First-principles data

According to DFT (PBEsol), Ga7AlAs2Sb6 (No. 6) has a volume of 27.1 Å³/atom.
According to DFT-LDA, LaMnSiN (P4/nmm) (-3.6% uniaxial strain along [001]) has a volume of 14.7 Å³/atom.
At the r2SCAN meta-GGA level, Cu3Au2AgPb2 intermetallic (No. 38) shows a volume of 19.0 Å³/atom.
At the rVV10 level, C12H8AgN5Se3 (No. 5) shows a volume of 13.0 Å³/atom.
At the rMS-RPBEl level, Ni2Pt (P-3m1) shows a volume of 12.4 Å³/atom.
According to HSE06 hybrid DFT, Mg5NiIn intermetallic (No. 123) has a volume of 20.5 Å³/atom.
At the DFT (PBEsol) level, Ga5Sb2AsSe3 (No. 25) shows a volume of 26.5 Å³/atom.
At the r2SCAN meta-GGA level, CaZrPI (No. 160) shows a volume of 25.7 Å³/atom.
At the PET-OMat-S (machine-learned potential) level, ordered Ba0.25Ca0.75S (No. 65) (Cmmm order) shows a volume of 26.0 Å³/atom.
At the EAM (force field) level, Co2Pt5Ni3 intermetallic (No. 12) (+1.6% biaxial strain in the (001) plane) shows a volume of 12.9 Å³/atom.
According to PET-OMat-S (machine-learned potential), scheelite-type BaMoO4 (No. 88) (+1.5% biaxial strain in the (001) plane) has a volume of 17.7 Å³/atom. In the lab, unstrained BaMoO4 (I41/a) shows a volume of 16.67 Å³/atom (298 K, diffraction).
At the r²SCAN+D3(BJ) level, Al2SnSi3O11 (No. 1) shows a volume of 13.2 Å³/atom.
According to PET-OMat-S (machine-learned potential), samarium iridium boride (SmIr3B) (No. 221) (+1.5% biaxial strain in the (001) plane) has a volume of 15.8 Å³/atom.
At the DFT-LDA level, ordered GeS0.25Se0.75 (No. 6) (remark: doubtful: it relaxed to a cell whose proportions differ from the given one's by over 8%) shows a volume of 21.6 Å³/atom.
According to MACE-MPA-0 (machine-learned potential), Nb8AlCo3Mo4 (Pm-3m) has a volume of 15.9 Å³/atom.
According to rev-vdW-DF2, La2Te2S (R-3m) has a volume of 34.7 Å³/atom.
According to WC, CsZn4N2As (No. 123) has a volume of 17.1 Å³/atom.
At the sX-LDA level, Na2CN2 (C2/m) shows a volume of 12.1 Å³/atom.
At the MEAM (force field) level, FeCo7 (Fm-3m) shows a volume of 11.2 Å³/atom.
At the r²SCAN+SOC level, AgInGa5 intermetallic (No. 123) (+1.2% biaxial strain in the (110) plane) shows a volume of 19.7 Å³/atom.
At the DFT (PBEsol) level, Au2CuSn intermetallic (No. 225) (at 4 GPa) shows a volume of 16.8 Å³/atom.
According to r²SCAN+SOC, Ta4Ru2NiAl9 (P4mm) (-3% biaxial strain in the (001) plane) has a volume of 14.8 Å³/atom.
At the HSE06 hybrid DFT level, chalcopyrite CdGeAs2 shows a volume of 25.3 Å³/atom.
According to SevenNet-0 (machine-learned potential), cobalt platinum nickel silicide (CoPtNi2Si4) (No. 107) (I4mm order with 20% unlike pairs) (remark: doubtful: it relaxed to a cell whose proportions differ from the given one's by over 8%) has a volume of 12.4 Å³/atom.
At the DFT (PBEsol) level, MgCdTeSe (P4/mmm) shows a volume of 23.9 Å³/atom.
According to rVV10, CH6N4O4 (No. 14) (at 8 GPa) has a volume of 7.2 Å³/atom. In the lab, CH6N4O4 (P21/c) at ambient pressure shows a volume of 9.09 Å³/atom (296 K, diffraction).
At the optPBE-vdW level, ordered ZnS0.2Te0.8 (No. 82) shows a volume of 27.8 Å³/atom.
According to DFT (PBEsol), HfOSe (No. 129) has a volume of 14.3 Å³/atom.
At the HSE06 hybrid DFT level, rubidium potassium lead arsenide (RbKPb2As2) (No. 156) shows a volume of 34.7 Å³/atom.
At the DFT (PBEsol) level, Sc2In2P3F3 (C2) (-3% uniaxial strain along [010]) shows a volume of 19.9 Å³/atom.
According to OFR2, Zn3CrO6 (R3) has a volume of 10.6 Å³/atom.
According to HSE06 hybrid DFT, Eu3Mg4Y intermetallic (No. 123) has a volume of 33.0 Å³/atom.